First-principles data

Within DFT-PBE, HfNiSi (space group Pnma) is found to have a mass density of 9.98 g/cm³, an energy relative to the most stable decomposition products of -47 meV/atom, a crystal binding energy relative to isolated atoms of 6.13 eV/atom and a total density of states (TDOS) at E_F of 0.15 per eV per atom. Within optB86b-vdW, paraelectric antimony sulfide iodide is found to have an atomic volume of 31 Å³/atom. As measured, it has a volume of 29.73 Å³/atom (diffraction). Cs2NaAgCl6 (space group Fm-3m) was studied in DFT-HSE06, where its calculated band gap equals 1.2 eV. ferrosoferric oxide (Fe₃O₄) (space group Imma) was studied in r²SCAN+U, where its calculated minimum direct band gap equals 0.61 eV. ZrOsGa (space group P6̄2m) was studied in DFT-PBE, where its bulk modulus B equals 170 GPa. Within the free ion's multiplets, Ho2S3 (space group R-3c) is found to have a free-ion μ_eff of the f ion at 300 K of 10.5 Bohr magnetons. BaSrFe₄O₈ (space group P3̄1m) was studied in DFT-r2SCAN, where its magnetic moment per atom equals 0.0 μB per atom. sodium metaantimonate (NaSbO₃) (space group Fd3̄m) was studied in r²SCAN+rVV10, where its formation energy from the elements equals -1.8 eV/atom. Within r²SCAN+rVV10, Cs3BO3 (space group P63/m) is found to have a calculated minimum direct band gap of 2.00 eV. Within DFT-HSE06, AgCuO₂ (space group C2/m) is found to have a calculated minimum direct band gap of 1.88 eV and a mass density of 6.40 g/cm³. Within the RPA on formation and cohesion (on PBEsol's orbitals), Sr₂ZnAs₂ (space group Ibam) is found to have a RPA atomization energy per atom of 3.02 eV/atom. CdWCl₆ (space group P6̄m2) (spin-paired calculation) was studied in r²SCAN+D4, where its calculated band gap equals 0.2 eV.